Q: What does GGA-PBE give for ZrTiIr4 (space group F-43m)?
A: The DOS within ~0.2 eV of EF is 1.116 states/eV per atom.

Q: What does GGA-PBE give for AlC₂MoTi₂ (space group P6₃mc) (at a pressure of 7.5 GPa)?
A: The volume is 12.0 Å^3/atom.

Task: estimate the PBE+U result for F₂Mn₂Na₂O₃ (space group C2/m).
Answer: volume 16.2 Å^3/atom

Q: What does r²SCAN+rVV10 give for PbGeO2Te (space group I4mm) (on the lattice of PbSnO2Te)?
A: The DOS within ~0.2 eV of EF is 0.527 states/eV per atom.

Q: What does PBE+D3(BJ) give for Hf₂SSe₃ (space group P3m1)?
A: The GH is 27.30 GPa, the Hill-averaged Young's modulus is 66.00 GPa, the elastic constant C11 is 127.6 GPa, the elastic constant C12 is 24.89 GPa and the elastic constant C13 is 8.96 GPa.

Task: estimate the r²SCAN result for CSi (space group Cm).
Answer: unit cell dimension a 10.49 Å, unit-cell edge length b 3.038 Å, c-axis lattice parameter 7.770 Å, calculated density 3.083 g/cm³, average nearest-neighbor distance 1.785 Å and lattice angle β of the conventional cell 119.3 deg
In the lab, CSi (mixed 4H and 6H, P63mc) shows a density of 3.21 g/cm³ (ceramic, sintered with 1.5 wt% C added, about 0.6 wt% O in powder).

Q: What does optB86b-vdW give for FeNbO₆Sr₂ (space group P4/mmm) (+4.5% equibiaxial strain in (110))?
A: The DOS within ~0.2 eV of EF is 0.253 states/eV per atom, the electron spin polarization in an energy window around EF is -50.19 % and the largest on-site spin moment is 3.348 Bohr magnetons.

Task: estimate the revPBE result for PtSi₄Ti₂Zr (space group Pm).
Answer: volume 16.3 Å^3/atom

Task: estimate the rev-vdW-DF2 result for PdTe₄Ti (space group P3̄m1) (keeping the HfPdTe₄ lattice).
Answer: computed electronic band gap 0.00 eV

Task: estimate the r²SCAN result for SSeZn₂ (space group Cm).
Answer: calculated density 4.754 g/cm³, average nearest-neighbor distance 2.365 Å, unit cell dimension a 14.48 Å, unit-cell edge length b 3.902 Å, c-axis lattice parameter 9.315 Å and lattice angle β of the conventional cell 105.7 deg

Task: estimate the GLLB-SC result for CdTe₂Zn (space group Cm) (under biaxial strain of +3% in the (001) plane, other dimensions fixed).
Answer: me* 0.08 mₑ

Q: What does revPBE+D3(BJ) give for CaMgO₂ (space group Imma)?
A: The computed electronic band gap is 3.60 eV.

Task: estimate the PET-OMAD-S (machine-learned potential) result for AlTc₂ (space group I4/mmm) (under uniaxial strain of -0.75% in the [001] direction).
Answer: energy relative to the unstrained structure 0.256 meV atom⁻¹ and axial stress under uniaxial loading (tensile positive) -0.825 GPa

Task: estimate the GGA-PBEsol result for Pd2GeSi (space group P4/mmm).
Answer: DOS within ~0.2 eV of EF 0.402 states/eV per atom and mean Fermi velocity ⟨vF⟩ 8.054 10⁵ m/s

Q: What does GW (G0W0@PBEsol) give for O₄SiZr (space group F4̄3m)?
A: The computed minimum direct band gap is 7.120 eV.

Task: estimate the GGA-PBEsol result for Al₂InN₄Sc (space group Ama2) (remark: doubtful).
Answer: hole effective mass (harmonic mean over directions) 1.631 mₑ

Task: estimate the GGA-PBEsol result for GeO₈Si₂Sn (space group Pmmm).
Answer: calculated density 5.555 g/cm³ and average nearest-neighbor distance 1.831 Å

Q: What does GGA-PBEsol give for SeSn₃Te₂ (space group P3̄m1) (+2.4% equibiaxial strain in (0001))?
A: The wavenumber of the lowest-lying optical phonon at the Brillouin zone centre (negative if imaginary) is -30.87 cm^-1.

Task: estimate the PET-MAD-S 1.6+D3(BJ) (machine-learned potential) result for InN₂Sc (space group Cm).
Answer: bulk modulus K 200 GPa

Task: estimate the LDA result for CdMgV4O8 (space group F-43m).
Answer: ΔEf -2.48 eV/atom

Q: What does LDA give for GeS (space group R3m) (-3% biaxial strain in the (0001) plane) (remark: doubtful: the gap is so narrow that the bands may be crossed or inverted)?
A: The computed minimum direct band gap is 0.624 eV.
As measured, unstrained GeS (Pnma) has a smallest direct gap of 1.6 eV (single crystal, room-temperature absorption).

Q: What does PET-OMAD-S (machine-learned potential) give for C₄GeSi₃ (space group P3m1) (keeping the PbSi₃C₄ lattice)?
A: The wavenumber of the lowest-lying optical phonon at the Brillouin zone centre (negative if imaginary) is 142.4 cm^-1.

Task: estimate the LDA result for RuCo3NiSi10 (space group Imm2).
Answer: DOS within ~0.4 eV of EF 0.365 states/eV per atom

Q: What does LDA give for CdO₆Sn₅ (space group Pmm2) (-3% equibiaxial strain in (001))?
A: The DOS within ~0.4 eV of EF is 0.130 states/eV per atom, the energy relative to the unstrained structure is 16.20 meV atom⁻¹ and the average of the two in-plane principal stresses (tension taken as positive) is -5.817 GPa.